First-principles data

| Formula | Space group | Case | lab value | Functional | Remark | Result |
|---|---|---|---|---|---|---|
| trigonal ordered Sr0.5Ca0.5O | P-3m1 | - | - | r2SCAN | - | electron band mass 0.76 m₀ |
| tetragonal Ca3Y | P4/nmm | - | - | PET-OMAD-S (machine-learned potential) | - | ΔEf 0.03 eV per atom |
| hexagonal ScTi3Bi2P2 | P-6m2 | ordered P3m1 structure with 28% unlike-atom pairs | - | rMS-RPBEl | doubtful: it includes the strain energy of another functional's geometry | energy difference ΔE with respect to the P3m1 arrangement having 24% dissimilar-atom pairs -0.164 meV atom⁻¹ |
| TiRuRhAl | F-43m | +1.2% biaxial strain in the (110) plane | - | TPSS | - | DOS near EF (about ±0.2 eV) 0.066 states/eV per atom |
| rhombohedral Ga6BAs7 | R3m | - | - | HSE06 | - | computed minimum direct band gap 0.645 eV |
| triclinic C16H4Cl4As4 | P-1 | - | - | r2SCAN-L | - | computed energy gap 0.00 eV |
| triclinic InGa2BP4 | P1 | - | - | PET-OMAD-S (machine-learned potential) | - | ΔEf -0.14 eV per atom |
| triclinic C6H8O4 | P1 | at 3 gigapascals | - | PBEsol+D3(BJ) | doubtful: the cell's symmetry or starting geometry may have kept it from a lower structure | hole effective mass (harmonic mean over directions) 4.007 m₀ |
| orthorhombic NiGe | Pnma | -1% uniaxial strain along [001] | unstrained NiGe (Pnma): volume 13.40 Å³/atom (diffraction) | PBEsol | - | volume 13.1 Å3/atom |
| SrBi2S4 | Cmcm | - | - | SG4 | doubtful | hole effective mass (harmonic mean over directions) 0.337 m₀ |
| CdBe2HgS4 | I-42m | - | - | HSE06 | - | crystallographic density Dx 4.926 g/cm3; mean nearest-neighbour distance 2.249 Å; lattice parameter a 5.243 Å; unit-cell parameter c 11.27 Å; mean S-site bond distance (CN = 4) 2.340 Å |
| Mg2Zn3S4Te | R3m | - | - | PET-OMAD-S (machine-learned potential) | - | ΔEf -0.87 eV per atom |
| Ta2TiSiC4 | P3m1 | P3m1 order with 10% unlike pairs | - | r2SCAN | - | ΔEf -0.17 eV per atom |
| tetragonal Na4TeO5 | I4 | +0.5% (110) biaxial strain | - | PBEsol | - | electron band mass 0.46 m₀ |
| BaAlGeH | P3m1 | +0.5% uniaxial strain along [0001] | - | HSE06@PBE | - | computed minimum direct band gap 1.630 eV |
| monoclinic Pd3Si4 | C2/m | - | - | N12 | - | DOS near EF (about ±0.2 eV) 0.339 states/eV per atom |
| Y3CoAg2 | P4/mmm | - | - | r2SCAN+SOC | - | DOS near EF (about ±0.2 eV) 0.628 states/eV per atom; highest spin moment of any atom 1.526 μB; maximum absolute m_orb over all atomic sites 0.056 μB |
| trigonal TaMo4S6Se4 | P3m1 | - | - | vdW-DF-cx | doubtful: it includes the strain energy of another functional's geometry | ΔEf -0.76 eV per atom |
| Cr3Pt13 | Amm2 | - | - | PBEsol | not the ground state | crystallographic density Dx 19.17 g/cm3; mean nearest-neighbour distance 2.663 Å; lattice parameter a 7.759 Å; lattice parameter b 7.709 Å; unit-cell parameter c 7.799 Å; mean Pt-site bond distance (CN = 12) 2.748 Å |
| trigonal GeSi10C5 | P3m1 | at 12 gigapascals | - | PBEsol | - | computed energy gap 0.00 eV |
| tetragonal LaNiAs2 | P4/nmm | +2% (001) biaxial strain | - | HISS+SOC | - | computed energy gap 0.00 eV |
| cubic Na9NTe3 | Pm-3m | - | - | PET-OMat-S (machine-learned potential) | - | polycrystalline shear modulus in the Voigt-Reuss-Hill approximation 14.02 GPa; modulus of elasticity (Hill average) 34.98 GPa; elastic tensor component C11 39.03 GPa; elastic tensor component C12 15.07 GPa; elastic tensor component C44 15.58 GPa; VRH Poisson's ratio 0.247 |
| rhombohedral In2Ga5PAs6 | R3m | - | - | r2SCAN | - | computed energy gap 0.33 eV |
| NbVN2 | Pmm2 | +1% uniaxial strain along [010] | - | SevenNet-0 (machine-learned potential) | - | strain energy 1.068 meV atom⁻¹; axial stress under uniaxial loading (tensile positive) 3.428 GPa |
| tetragonal MnNi2Sb | P4/mmm | - | - | r2SCAN | - | crystallographic density Dx 8.868 g/cm3; mean nearest-neighbour distance 2.658 Å; lattice parameter a 3.910 Å; unit-cell parameter c 3.602 Å; mean Sb-site bond distance (CN = 12) 2.694 Å |
| tetragonal B4P3As | I-42m | under uniaxial strain of -3% in the [001] direction, other dimensions fixed | - | PBEsol | doubtful | ε(0) 9.8 |
| monoclinic Ba2SnSe2S2 | P21/m | - | - | PBEsol | - | volume 30.4 Å3/atom |
| rhombohedral ordered Sc2Cd0.5Zn0.5Cu | R-3m | (0001) biaxial strain, ε∥ = +1.5%, ε⊥ = 0 | - | r2SCAN | - | DOS near EF (about ±0.2 eV) 0.727 states/eV per atom; strain energy 5.310 meV atom⁻¹; average in-plane normal stress (+ tensile, − compressive) 2.924 GPa |
| monoclinic SbSe2 | C2/m | +2% (001) biaxial strain | - | PET-OMat-S+D3(BJ) (machine-learned potential) | - | volume 28.1 Å3/atom |
| tetragonal NbPt6Sn | P4/mmm | - | - | HSE06 | - | ΔEf -0.65 eV per atom |
| tetragonal copper iron sulfide | P-4m2 | at the lattice parameters of CuAlS2 | unstrained CuFeS2 (chalcopyrite, tetragonal, I-42d): ordered moment 3.85 μB (for Fe, powder neutron diffraction) | PBEsol | - | DOS near EF (about ±0.2 eV) 1.129 states/eV per atom; ⟨vF⟩ 2.069 10⁵ m/s; spin polarisation near the Fermi level -38.77 %; highest spin moment of any atom 2.855 μB |
| tetragonal Ta2Ir5RuAl4 | I4/mmm | - | - | HSE06 | - | DOS near EF (about ±0.4 eV) 0.290 states/eV per atom |